Simulation summary

hexagonal lutetium sesquioxide, (0001) surface, d_slab = 5.7 Å by DFT-PBEsol → ⟨d_NN⟩ 2.226 angstrom, vertical distance between the film's topmost and bottommost nuclei 4.162 angstrom, minimum interatomic distance 2.156 angstrom
Ge3N4 (space group P31c), C substituting for N (site 3 of 4), 1 in 16 by DFT-r2SCAN → unit-cell parameter a 8.270 angstrom, cell parameter along the c axis 5.969 angstrom, average distance from the dopant site to its 3 nearest neighbors 1.897 angstrom, ΔV_atom/V_atom 1.055 %
ordered Sn0.5Si0.5O2 (space group Cmmm), (010) surface, d_slab = 6.5 Å by DFT (LDA) → conduction band minimum below the vacuum level 6.62 eV
CdHgZnS3 (space group Cm), (010) surface, d_slab = 4.1 Å by DFT-PBE → conduction band minimum below the vacuum level 4.00 eV
ZrMo2 Laves phase, Ni_Mo, sublattice concentration 1/16 by DFT-PBEsol → unit-cell parameter a 7.501 angstrom, average distance from the dopant site to its 6 nearest neighbors 2.632 angstrom, ΔV_atom/V_atom -1.288 %
LiInAg6O4 (space group R-3m) by DFT-r2SCAN → m_h* (harmonic average over directions) 0.753 m_0, stiffness matrix element C11 79.30 GPa, stiffness matrix element C12 78.91 GPa, stiffness matrix element C13 66.56 GPa, stiffness matrix element C33 66.59 GPa, stiffness matrix element C44 3.67 GPa
SnGe2SeTe2 (space group P3m1), (11-20) surface, d_slab = 8.5 Å by DFT-PBE → ⟨d_NN⟩ 2.741 angstrom, vertical distance between the film's topmost and bottommost nuclei 6.577 angstrom, minimum interatomic distance 2.638 angstrom
FeB-type TiSi (space group Pnma) by DFT-PBEsol → average volume per atom 14.5 Å^3/atom
TiIrO4 (space group Cmmm), (100) surface, d_slab = 9.6 Å by rev-vdW-DF2+U → N(E) within ~0.2 eV of E_F 0.627 states/eV per atom
MgCd2PAs (space group P3m1), (11-20) surface, d_slab = 4.2 Å by DFT (LDA) (remark: doubtful: it includes the strain energy of another functional's geometry) → surface formation energy 0.70 J/m^2
2H-tantalum disulphide, sheet, 2-layer by DFT-PBE → workfunction 5.97 eV; vs measured: TaS2 (P63/mmc): work function 5.6 eV
Ga3AlN3P (space group P3m1), S substituting for N (next to 1 Al and 3 Ga), 1 in 12 by DFT-PBEsol → substitutional energy 1.82 eV
WTaS3Se (space group P3m1), neutral Ta_i, periodic cell with 24 atoms by r2SCAN+rVV10 → N(E) within ~0.4 eV of E_F 0.300 states/eV per atom
rock-salt SrTe (space group Fm-3m), (110) surface, 14.0 Å film by DFT-PBE → ionization potential (IP) 4.15 eV
CdZnCl4 (space group C2/m) by PET-OMat-S+D3(BJ) (machine-learned potential) → enthalpy of formation -1.33 eV/atom
Ge5Si7 (space group P1), neutral Vac_Ge (site 5 of 5), 24-atom simulation cell, Ge-rich chemical potentials by DFT-PBEsol (remark: doubtful) → defect formation enthalpy ΔH_f 2.90 eV
MnP, (100) film, about 8 Å thick by DFT (LDA) → unit-cell parameter a 2.889 angstrom, lattice constant b 5.786 angstrom, ⟨d_NN⟩ 2.220 angstrom, thickness between the outermost atoms 6.976 angstrom
alpha-Sn (space group Fd-3m) by RPBE → N(E) within ~0.4 eV of E_F 0.113 states/eV per atom, max. Γ phonon freq. (computed cell) 169.8 1/cm
TaWGe2Si2 (space group Amm2), (010) surface, 4.6 Å film by PET-MAD-S 1.6 (machine-learned potential) → surface formation energy 1.82 J/m^2
PdNiGeSi (space group Pmn2_1), Ga_Si, sublattice concentration 1/8 by DFT-PBE → substitutional energy -0.10 eV
ZrTiNbN3 (space group Imm2), (010) surface, d_slab = 8.8 Å by DFT-PBE → N(E) within ~0.2 eV of E_F 0.481 states/eV per atom
tetrataenite (FeNi), (110) surface, d_slab = 3.5 Å by DFT-PBEsol → workfunction 4.73 eV
Co3PdGeSi3 (space group R3), Sb_Ge, sublattice concentration 1/4 by PET-OMat-S (machine-learned potential) → substitutional energy 1.40 eV
columbium (Nb), neutral Vac_Nb, 32-atom cell, chemical potentials of the pure elements by PET-OMat-S (machine-learned potential) → defect formation enthalpy ΔH_f 2.65 eV; vs measured: Nb (Im-3m): vacancy formation energy 2.65 eV (by positron annihilation)
tin(II) oxide (SnO) (space group Pmn2_1) by PBE+D3(BJ) → unit-cell parameter a 3.351 angstrom, lattice constant b 5.723 angstrom, cell parameter along the c axis 3.867 angstrom, mass per unit volume 6.032 g/cm³, ⟨d_NN⟩ 2.153 angstrom, average interlayer spacing 5.723 angstrom; vs measured: SnO (tetragonal, P4/nmm): density 6.446 g/cm³ (273 K)
NiPd3AgCuIn2 (space group Pm) by SevenNet-0 (machine-learned potential) → average volume per atom 16.0 Å^3/atom
pyrite-type palladium diantimonide, (001) surface, d_slab = 12.9 Å by DFT-PBEsol → N(E) within ~0.2 eV of E_F 0.314 states/eV per atom
HfZrVTe6 (space group Cm) by DFT-r2SCAN → computed band-gap energy 0.00 eV
CoFe, (110) film, thickness ≈ 10 Å by DFT-PBEsol → total magnetic moment per atom 2.24 μB/atom
ordered Mg0.5Cd0.5SnO3 (space group Cm), neutral Vac_Sn (site 2 of 2), 30-atom cell, chemical potentials of the pure elements by SevenNet-l3i5 (machine-learned potential) → defect formation enthalpy ΔH_f 10.11 eV
IrCoCuAl3 (space group P4mm), neutral Vac_Cu, periodic cell with 24 atoms by DFT (LDA) → N(E) within ~0.4 eV of E_F 0.361 states/eV per atom, maximum local spin moment 0.003 μ_B
cobaltous chloride (CoCl2) (space group P-3m1), sheet, 1 monolayer by DFT (LDA) → workfunction 6.23 eV